DFT results

tetragonal Ag1 Hg2 Te4 Tl1 (space group I$\bar{4}$2m) by r2SCAN (remark: without LO-TO splitting) → ω$_{max}$(Γ) 139 cm^-1
orthorhombic Ba1 O7 Te2 Zn1 (space group Ama2), pressure: 7.5 GPa by r2SCAN (remark: without LO-TO splitting) → ω$_{max}$(Γ) 821 cm^-1
orthorhombic Al2 Ga1 P2 Sb1 (space group Imm2) by LDA (remark: without LO-TO splitting) → ω$_{max}$(Γ) 422 cm^-1
ZnSe (space group P63mc) by r2SCAN (remark: without LO-TO splitting) → ω$_{max}$(Γ) 247 cm^-1 [lab value: ZnSe (zincblende, F-43m): highest zone-centre phonon 207 cm⁻¹ (Raman scattering)]
BaMgPH (space group P63mc) by HSE06 (remark: without LO-TO splitting) → ω$_{max}$(Γ) 1178 cm^-1
purple plague (AuAl$_2$), -1.5% biaxial strain in (111), no Poisson relaxation by PBEsol (remark: without LO-TO splitting) → ω$_{max}$(Γ) 284 cm^-1
sphalerite-type CdSe by N12 (remark: without LO-TO splitting) → ω$_{max}$(Γ) 161 cm^-1 [lab value: zone-centre TO phonon 169 cm⁻¹ (zincblende, 300 K)]
TiSn2Se6 (space group C2/m) by r2SCAN+rVV10 (remark: without LO-TO splitting) → ω$_{max}$(Γ) 270 cm^-1
Nb$_2$CSb MAX phase by PBEsol (remark: without LO-TO splitting) → ω$_{max}$(Γ) 617 cm^-1
AgCuSb (space group F-43m) by HSE06 (remark: without LO-TO splitting) → ω$_{max}$(Γ) 171 cm^-1
Ni6In2N (space group Fm-3m) by PET-OMAD-S (machine-learned potential) (remark: without LO-TO splitting) → ω$_{max}$(Γ) 573 cm^-1
monoclinic Be1 Cd1 Se2 (space group Cm), (010)-plane biaxial strain: -2.25% by r2SCAN (remark: without LO-TO splitting) → ω$_{max}$(Γ) 523 cm^-1
monoclinic Ag1 F2 (space group P2$_1$/c), (001)-plane biaxial strain: +1% by HSE06 (remark: without LO-TO splitting) → ω$_{max}$(Γ) 476 cm^-1
orthorhombic Co1 Ni4 Pd1 (space group Cmmm), (001)-plane biaxial strain: +0.75% by PET-OMat-S (machine-learned potential) (remark: without LO-TO splitting) → ω$_{max}$(Γ) 259 cm^-1
wurtzite GaN (space group P6$_3$mc), (10$\bar{1}$0)-plane biaxial strain: +1% by HSE06 (remark: without LO-TO splitting) → ω$_{max}$(Γ) 690 cm^-1 [lab value: unstrained GaN (P63mc): highest zone-centre phonon 692 cm⁻¹ (300 K, inelastic x-ray scattering)]
tetragonal Cu2 Ga1 Mg1 (space group P4/mmm), under +3.6% shear between [100] and [001] by SevenNet-l3i5 (machine-learned potential) (remark: without LO-TO splitting) → ω$_{max}$(Γ) 306 cm^-1
SrAl2Sb2 (space group R-3m) by PBEsol (remark: without LO-TO splitting) → ω$_{max}$(Γ) 394 cm^-1
Ga4AlBN6 (space group R3), at 2 GPa by PET-OMAD-S (machine-learned potential) (remark: without LO-TO splitting) → ω$_{max}$(Γ) 792 cm^-1
orthorhombic ordered Hf$_{0.5}$Zr$_{0.5}$TaN$_2$ (space group Pmm2) by PBEsol (remark: without LO-TO splitting) → ω$_{max}$(Γ) 660 cm^-1
rhombohedral Al3 O7 P1 (space group R3m) by PBEsol (remark: without LO-TO splitting) → ω$_{max}$(Γ) 1165 cm^-1
Sr2PdPt (space group R3m) by WC (remark: without LO-TO splitting) → ω$_{max}$(Γ) 209 cm^-1
monoclinic Li1 Ta2 (space group P2$_1$/m) by r2SCAN (remark: without LO-TO splitting) → ω$_{max}$(Γ) 385 cm^-1
Nb4Mn (space group I4/m), +1% biaxial strain in the (001) plane by HSE06 (remark: without LO-TO splitting) → ω$_{max}$(Γ) 247 cm^-1
orthorhombic Ba4 Cu1 Pt2 Sb4 Zn1 (space group Imm2), uniaxial [001] strain of -1% by r2SCAN (remark: without LO-TO splitting) → ω$_{max}$(Γ) 187 cm^-1
cubic Co2 Sn1 Zn1 (space group Fm$\bar{3}$m), (110)-plane biaxial strain: +2.4% by PBEsol (remark: without LO-TO splitting) → ω$_{max}$(Γ) 237 cm^-1
stannite Cu2ZnSiTe4 (space group I-42m) by r2SCAN (remark: without LO-TO splitting) → ω$_{max}$(Γ) 347 cm^-1
trigonal As1 Hg1 Sb1 (space group P3m1) by PBEsol (remark: without LO-TO splitting) → ω$_{max}$(Γ) 174 cm^-1
Be2Nb (space group P6/mmm) by PET-MAD-S 1.6 (machine-learned potential) (remark: without LO-TO splitting) → ω$_{max}$(Γ) 695 cm^-1
Sr3CuAg2As3 (space group R32), -2% biaxial strain in the (10-10) plane by PBEsol (remark: without LO-TO splitting) → ω$_{max}$(Γ) 235 cm^-1
rhombohedral As1 Cd4 P2 Rb1 (space group R$\bar{3}$m), (0001)-plane biaxial strain: +1% by PBEsol (remark: without LO-TO splitting) → ω$_{max}$(Γ) 272 cm^-1
monoclinic Pd1 Pt1 Te4 (space group P2$_1$/c) by rVV10 (remark: without LO-TO splitting) → ω$_{max}$(Γ) 145 cm^-1
tetragonal Cd2 In1 K1 Se4 (space group I$\bar{4}$2m), (001)-plane biaxial strain: +3% by HSE06 (remark: doubtful: it relaxed to a cell whose proportions differ from the given one's by over 8%; without LO-TO splitting) → ω$_{max}$(Γ) 215 cm^-1